MACE-MPA-0 (machine-learned potential) gives CsCdTlCl6 in P312 an E_f of -1.29 eV/atom.
PET-OMAD-S+D3(BJ) (machine-learned potential) predicts that Sr₄BrCl₇ in No. 6 has an E_f of -2.63 eV/atom.
PBEsol gives Mg4PtPdGe2 in P-6m2 (remark: without LO-TO splitting) a highest phonon wavenumber at q = 0 (without LO–TO splitting) of 323 cm⁻¹.
r2SCAN predicts that Li₂LaAlO₄ in No. 121 ((110) plane strained biaxially by +2.4%) has a cell volume per atom of 11.5 Å^3/atom.
r2SCAN predicts that Rb₂PdF₆ in No. 164 has a static k value of 5.6.
r2SCAN-L gives Ag₂CdGeTe₄ in No. 121 a cell volume per atom of 32.6 Å^3/atom.
Experimentally, WSi2 (I4/mmm) has a volume of 13.48 Å³/atom (diffraction). r2SCAN predicts that WSi₂ in No. 70 has a cell volume per atom of 13.4 Å^3/atom.
rSCAN predicts that TaMoW₂ in No. 225 (remark: doubtful) has a DOS within ~0.2 eV of E_F of 0.368 states/eV per atom.
HSE06 predicts that Sn₄S₇Se in No. 160 (under 3 GPa) has a computed minimum direct energy gap of 1.708 eV.
r2SCAN gives YSc2GaN4 in R3m an E_f of -1.59 eV/atom.
PET-OMat-S (machine-learned potential) predicts that YMn₂Zn in No. 160 has a stiffness matrix element C44 of 36.37 GPa, a Poisson's ratio (Hill) of 0.260, a longitudinal wave velocity of the polycrystalline aggregate of 4.608 km s⁻¹, an isotropic aggregate V_S of 2.624 km s⁻¹ and a θ_D from the mean sound velocity of 327.8 K.
HSE06 gives CdZnSi₂Sb₄ in No. 82 an electron band mass of 0.07 m0.
When unstrained MgVO3 (Cmmm) is measured, the volume is 13.88 Å³/atom (diffraction). PET-OMat-S (machine-learned potential) gives MgVO₃ in No. 63 ((100) plane strained biaxially by -0.8%) a cell volume per atom of 14.3 Å^3/atom.
r2SCAN gives GaAl3BP5 in R3m (+2% biaxial strain in the (0001) plane) (remark: doubtful) a static k value of 10.7.
r2SCAN gives GeSi₅C₂ in No. 25 a wavenumber of the lowest-lying optical phonon at the Brillouin zone centre (negative if imaginary) of 108.4 cm⁻¹.
r2SCAN+rVV10 predicts that LaFe2Ga2 in I4/mmm has a cell volume per atom of 18.4 Å^3/atom.